Simulation summary

Q: What does HSE06 give for SnAlSe [P4/nmm]?
A: The DOS within ~0.2 eV of EF is 0.291 states/eV per atom.

Q: What does PBEsol give for CaAg2S2 [I41/amd]?
A: The Hill-averaged shear modulus GH is 19.86 GPa, the Hill Young's modulus EH is 52.75 GPa, the second-order elastic constant C11 is 74.80 GPa, the second-order elastic constant C12 is 22.06 GPa and the second-order elastic constant C13 is 40.44 GPa.

Q: What does PET-OMat-S (machine-learned potential) give for La2Pt2SbP [P3m1]?
A: The K0 is 93 GPa.

Task: estimate the r²SCAN result for NbAu [Cmme].
Answer: DOS within ~0.2 eV of EF 0.621 states/eV per atom, average electron speed at the Fermi level 5.267 10⁵ m/s, direction-averaged Drude plasma frequency 6.321 eV and product of resistivity and electron mean free path, averaged over directions 8.567 10⁻¹⁶ Ω m²

Q: What does r²SCAN give for Mg4HfSiO8 [F-43m] (remark: without LO-TO splitting)?
A: The top zone-centre optical mode is 850 cm-1.

Q: What does HSEsol give for Co3Al2B2 [Cmmm]?
A: The DOS within ~0.2 eV of EF is 0.358 states/eV per atom.

Q: What does mBEEF give for vacancy-ordered double perovskite Cs2TeCl6 [Fm-3m]?
A: The calculated energy gap is 3.01 eV.
In experiments on Cs2TeCl6 (Fm-3m), the optical gap is 2.51 eV (powder, optical absorption edge).

Task: estimate the LDA result for WO2Cl2 [Cmcm] (remark: without LO-TO splitting).
Answer: top zone-centre optical mode 748 cm-1

Task: estimate the rev-vdW-DF2 result for Ca2AgAuCu2Si4 [C222].
Answer: DOS within ~0.4 eV of EF 0.312 states/eV per atom

Q: What does rev-vdW-DF2 give for PdPtAgGa [I4/mmm]?
A: The DOS within ~0.2 eV of EF is 0.275 states/eV per atom.

Q: What does HSE06 give for Ta2GeB [P63/mmc]?
A: The mean atomic volume is 14.6 A^3/atom.

Q: What does LDA give for MgMoSe4 [C2/c] (+3% biaxial strain in the (010) plane, other dimensions held)?
A: The DOS within ~0.4 eV of EF is 0.318 states/eV per atom, the strain-induced change in total energy is 11.58 meV atom⁻¹ and the average in-plane stress (tensile positive) is 2.540 GPa.

Q: What does PBEsol give for LaLuS2F2 [C2/m]?
A: The relative permittivity εr (electronic contribution, averaged over directions) is 5.976 and the zero-frequency electronic refractive index (directional average) is 2.445.

Task: estimate the PET-MAD-S 1.6+D3(BJ) (machine-learned potential) result for LaHBrI [R3m].
Answer: frequency of the lowest Γ-point optical mode (negative values denote imaginary frequencies) 76.05 cm-1

Q: What does HSE06+D3(BJ) give for HfSn2Se6 [R-3] (under uniaxial strain of +3.6% in the [11-20] direction)?
A: The calculated energy gap is 0.44 eV.

Q: What does mBEEF give for Gd4O4SeS [C2/m]?
A: The magnetization M is 2.80 μ_B/atom.

Task: estimate the SCAN result for L12 PtPd3.
Answer: E_f -0.03 eV atom⁻¹

Q: What does QSGW give for aluminum orthoniobate [F-43m]?
A: The calculated energy gap is 8.88 eV.

Task: estimate the optB88-vdW result for AgScSe2 [R-3m].
Answer: mean atomic volume 26.9 A^3/atom

Q: What does r²SCAN give for VSiW [I4mm]?
A: The DOS within ~0.2 eV of EF is 0.797 states/eV per atom and the average electron speed at the Fermi level is 3.963 10⁵ m/s.

Q: What does HSE06 give for NiCu2 [P-3m1] (under uniaxial strain of +1.5% in the [11-20] direction)?
A: The DOS within ~0.2 eV of EF is 0.385 states/eV per atom, the average electron speed at the Fermi level is 7.203 10⁵ m/s, the strain-induced change in total energy is 0.583 meV atom⁻¹ and the uniaxial stress σ (positive in tension) is 1.843 GPa.

Task: estimate the r²SCAN result for KAgBiCl6 [C2].
Answer: mean atomic volume 31.4 A^3/atom

Task: estimate the HSE06 result for In2AuAlSb2P2 [P1].
Answer: effective mass of electrons 0.13 m_0

Task: estimate the HSE06 result for thortveitite-type cadmium pyrovanadate.
Answer: calculated energy gap 3.92 eV